DFT results

DFT (PBE) run on Ni2 O1 Te1 (P2_1/m) finished: density of states within about 0.2 eV of the Fermi level = 0.763 states/eV per atom, spin polarisation near the Fermi level = -4.47 %, largest spin moment on one atom = 0.579 μB
PET-MAD-S 1.6+D3(BJ) (machine-learned potential) run on ordered MoSSe0.5Te0.5 (P3m1), under uniaxial strain of +2% in the [0001] direction finished: volume = 20.5 Å³/atom
PET-OMAD-S (machine-learned potential) run on Hf1 Mo3 N6 Ti2 (P3m1), (0001) plane strained biaxially by +0.8% finished: energy relative to the unstrained cell = 1.853 meV/atom, mean in-plane stress, positive in tension = 3.638 GPa
DFT-LDA run on Al1 B1 N2 (P-4m2), -3.6% biaxial (001) strain at constant perpendicular cell length finished: lowest optical phonon at the zone centre (negative if imaginary) = 425.3 cm⁻¹, mean electronic relative permittivity = 4.739, long-wavelength refractive index (mean over directions) = 2.177, birefringence (extraordinary less ordinary index) = 0.035
r2SCAN meta-GGA run on iron diboride (Pnma), (010) plane strained biaxially by -1% finished: energy relative to the unstrained cell = 3.331 meV/atom, mean in-plane stress, positive in tension = -7.477 GPa
DFT-LDA run on face-centered cubic palladium finished: volume = 14.2 Å³/atom [expt.: volume = 14.75 Å³/atom (diffraction)]
DFT (PBE) run on Cl1 Cs2 P1 Rb2 (R-3m) finished: shear modulus (Hill average) = 4.32 GPa, Young's modulus (Hill average) = 10.99 GPa, elastic constant C11 = 16.99 GPa, elastic constant C12 = 6.80 GPa, elastic constant C13 = 5.07 GPa, elastic constant C33 = 9.18 GPa
PBE+U run on Al2 O5 V1 (I4_1/amd) finished: magnetic moment = 0.00 μB/atom
optB86b-vdW run on As1 Br1 W1 (P3m1) finished: density of states within about 0.4 eV of the Fermi level = 0.466 states/eV per atom, energy relative to the P63mc order = 136.9 meV/atom
DFT (PBE) run on hafnium germanate (P-4m2) (remark: doubtful) finished: lowest optical phonon at the zone centre (negative if imaginary) = -47.25 cm⁻¹, mean electronic relative permittivity = 5.878, long-wavelength refractive index (mean over directions) = 2.425
DFT-LDA run on wurtzite indium antimonide (P6_3mc), +2.25% shear, axes [1-100] and [11-20] finished: mean distance to the nearest neighbour = 2.782 Å, shortest distance from In to its first shell of neighbours = 2.782 Å, longest distance from In to its first shell of neighbours = 2.796 Å
DFT (PBEsol) run on cubic strontium hafnate (Pm-3m) finished: computed smallest direct gap = 4.084 eV [expt.: SrHfO3 (Pnma): band gap = 6.1 eV (film, spectroscopic ellipsometry)]
r2SCAN meta-GGA run on β-quartz germanium dioxide (P6_222) finished: density = 3.546 g/cm³, mean distance to the nearest neighbour = 1.728 Å, lattice constant a = 5.369 Å, lattice constant c = 5.889 Å, mean distance from the Ge site to its 4 nearest neighbours = 1.728 Å [expt.: GeO2 (rutile, P42/mnm): density = 6.2777 g/cm³ (298 K, X-ray density)]
non-SCC DFTB (tight binding) run on 4H-silicon carbide, +1.5% biaxial (0001) strain at constant perpendicular cell length (remark: without LO-TO splitting) finished: highest zone-center phonon = 765 cm-1 [expt.: unstrained SiC (3-layer polytype, F-43m): highest zone-centre phonon = 795 cm⁻¹ (Raman)]
HSE06 hybrid DFT run on ordered InP0.25As0.25Sb0.5 (P3m1), (0001) plane strained biaxially by -0.75% finished: computed band gap = 0.00 eV
DFT (PBE) run on Al3PAs2 (Imm2) finished: volume = 22.7 Å³/atom
r²SCAN+D3(BJ) run on ordered ReS1.5Se0.5 (P3m1), pressurized to 1.5 GPa finished: density of states within about 0.2 eV of the Fermi level = 0.875 states/eV per atom
DFT (PBE) run on B5 P1 Sm1 (P4mm) finished: volume = 11.6 Å³/atom
DFT (PBEsol) run on NaCl-type gadolinium arsenide finished: volume = 24.5 Å³/atom [expt.: volume = 25.08 Å³/atom (diffraction)]
r²SCAN+D3(BJ) run on wurtzite gallium antimonide (P6_3mc) finished: bulk modulus = 57 GPa [expt.: GaSb (F-43m): bulk modulus = 56.5 GPa]
DFT (PBE) run on rubidium trisulfide (Cmc2_1), (100) plane strained biaxially by -1% finished: electron effective mass = 0.65 m_e
DFT (PBEsol) run on L12 Pd3Fe finished: density of states within about 0.2 eV of the Fermi level = 0.856 states/eV per atom, mean Fermi velocity = 3.036 10⁵ m/s, spin polarisation near the Fermi level = -44.11 %, largest spin moment on one atom = 3.234 μB [expt.: ordered moment = 2.7 μB (Cu3Au type, for Fe)]
DFT (PBEsol) run on Mn1 P2 V1 (P-3m1) finished: formation energy = -0.75 eV/atom
DFT-LDA run on Te4 V3 (C2/m), same cell size and shape as V3Se4 finished: computed band gap = 0.00 eV